[r2SCAN+rVV10] Ta3Nb (Fm-3m), (111) surface: E_surf = 3.11 J m⁻²
[r2SCAN meta-GGA] Zr₁₁NbSn₆ (P3̄1m, #162) (remark: the magnetic order is undecided): magnetization M = 0.02 Bohr magnetons per atom
[r2SCAN meta-GGA] CsHf₉N₁₂ (P31m, #157): enthalpy of formation = -1.73 eV per atom
[r2SCAN meta-GGA] Ta4CN3 (P63/mmc): modulus of rigidity (G) = 230 GPa, E-modulus = 566 GPa
[r2SCAN+rVV10] ReI₃ (rhenium triiodide) (C2/m, #12): V/N = 37.3 Å3/atom [experiment: ReI3 (P21/m): volume = 35.92 Å³/atom (diffraction)]
[r2SCAN meta-GGA] IrSiP (Pmn21): V/N = 15.2 Å3/atom
[HSE06 hybrid DFT] LuAgSi₂O₆ (C2/c, #15): enthalpy of formation = -2.71 eV per atom
[r2SCAN+rVV10] Ge₂P₂Se₆ (R3̄, #148): V/N = 25.0 Å3/atom
[r2SCAN meta-GGA] Zn₈TeSe₄S₃ (P3m1, #156): modulus of rigidity (G) = 30 GPa, E-modulus = 79 GPa
[r2SCAN meta-GGA] Cu₄Al (I4/m, #87): enthalpy of formation = -0.16 eV per atom
[r2SCAN meta-GGA] V₄CdC₂ (P3̄m1, #164), face: (1 0 5): Wulff-averaged surface energy = 1.14 J m⁻², area fraction of the dominant facet family in the Wulff shape = 63 %, flatness of the minimum-surface-energy crystal shape = 3.73, elongation of the Wulff polyhedron = 1, Wadell sphericity of the Wulff polyhedron = 0.66, formation energy of a 5 nm nanoparticle = -0.294 eV per atom
[r2SCAN meta-GGA] CrB-type niobium monoboride: enthalpy of formation = -0.86 eV per atom